Calculated properties

[r2SCAN] rock-salt MgS (Fm3̄m, #225), +1.5% uniaxial strain along [110]: average volume per atom = 17.7 Å³ per atom; vs experiment: unstrained MgS (Fm-3m): volume = 17.61 Å³/atom (diffraction)